r2SCAN gives a substitutionally disordered alloy of Zr5Ge2.25Sb0.75 in P6_3/mcm, hexagonal an average volume per atom of 21 A^3/atom.

r²SCAN+rVV10 predicts that Bi3InTe6 in R3m has an average volume per atom of 34 A^3/atom.

r2SCAN gives CuGa3P2Se2 in P-4m2 an average volume per atom of 21 A^3/atom.

r2SCAN gives tetragonal Cu2CdGeSe4 an average volume per atom of 23 A^3/atom.

r²SCAN+rVV10 predicts that a substitutionally disordered alloy of TixZr1−xS3 (x = 0.233) in P2_1/m, monoclinic has an average volume per atom of 20 A^3/atom.

r²SCAN+U predicts that tetragonal spinel CuCr2O4 has an average volume per atom of 10 A^3/atom. Experiment gives CuCr2O4 (I41/amd) a volume of 10.13 Å³/atom (295 K, diffraction).

r2SCAN gives a random alloy of Ga0.733Mo0.267As in F-43m an average volume per atom of 23 A^3/atom.

r2SCAN gives Ba3Lu4O9 in R3, rhombohedral an average volume per atom of 16 A^3/atom. In the lab, Ba3Lu4O9 (R3) shows a volume of 16.24 Å³/atom (diffraction).

r2SCAN gives a substitutionally disordered alloy of CoxRh1−xGa (x = 0.5) in Pm-3m, cubic an average volume per atom of 13 A^3/atom.

r²SCAN+rVV10 predicts that a random alloy of W0.938Cr0.062Te2 in P63/mmc has an average volume per atom of 26 A^3/atom.

r2SCAN predicts that Sr3Sn2O7 in Cmcm, orthorhombic has an average volume per atom of 14 A^3/atom. Measurements on it find a volume of 14.12 Å³/atom (diffraction).

r²SCAN+U predicts that a substitutionally disordered alloy of NixZn1−xCO3 (x = 0.75) in R-3c, rhombohedral has an average volume per atom of 9 A^3/atom.

r²SCAN+rVV10 gives a substitutionally disordered alloy of CdxZn1−xTe (x = 0.114) in F-43m, cubic an average volume per atom of 29 A^3/atom.

r²SCAN+rVV10 gives a substitutionally disordered alloy of (ScxAl1−x)2Te3 (x = 0.969) in Fddd, orthorhombic an average volume per atom of 30 A^3/atom.

r2SCAN predicts that Ag3PS4 in Pmn2_1, orthorhombic has an average volume per atom of 21 A^3/atom. In the lab, it shows a volume of 21.32 Å³/atom (diffraction).

r2SCAN gives SrV4O8 in C2/m, monoclinic an average volume per atom of 13 A^3/atom.